Computed values

[MS2] β-carborundum: V/N = 10.4 Å³ per atom; vs experiment: volume 10.35 Å³/atom (diffraction)
[GGA-PBE] trigonal Co2Ag [P-3m1, no. 164], on the lattice of Co2Pd: net magnetic moment μ = 1.10 μB per atom
[GGA-PBE] ZrSnS4, sheet, -0.5% biaxial strain in its plane: strain energy = 0.534 meV atom⁻¹, mean in-plane 2D stress (positive = tensile) = -0.409 N/m
[GGA-PBE] monoclinic Pt2Ni6GeSi7 [Pm, no. 6], -3% biaxial strain in the (001) plane: distance from Ge to its farthest first-shell neighbor = 2.769 angstrom, lattice strain Δd/d_0 of the (001) planes = 3.357 %
[GGA-PBE] tetragonal tungsten silicide [I4/mmm, no. 139]: formation energy per atom = -0.34 eV atom⁻¹; vs experiment: formation enthalpy -91.5 kJ/mol (tetragonal)
[HSE06@PBE] WS2 [P63/mmc], +0.5% biaxial strain in the (0001) plane: computed E_g = 1.33 eV; vs experiment: unstrained WS2 (2H, P63/mmc): band gap 1.35 eV (bulk)
[revPBE+D3(BJ)] trigonal Al3PAs2 [P3m1, no. 156]: m_h* (harmonic average over directions) = 0.291 mₑ, isotropic shear modulus μ (Hill approximation) = 45.11 GPa, Hill-averaged Young's modulus = 114.3 GPa, C11 = 151.4 GPa, C12 = 51.98 GPa
[MACE-MPA-0 (machine-learned potential)] monoclinic ZrTiN2 [P2/m, no. 10], +2.4% uniaxial strain along [001], other dimensions held: strain energy = 7.552 meV atom⁻¹, axial stress under uniaxial loading (tensile positive) = 9.059 GPa